crystal & space group & system & theory & calculated smallest direct gap [eV] & experimental value \\
\hline
BaO6SrTi2 & Pm & uniaxial [100] strain of +3%, laterally clamped & hybrid DFT (HSE06) & 4.185 & BaO6SrTi2 (alloy, Pm-3m): smallest direct gap 3.96 eV (film, optical transmittance) \\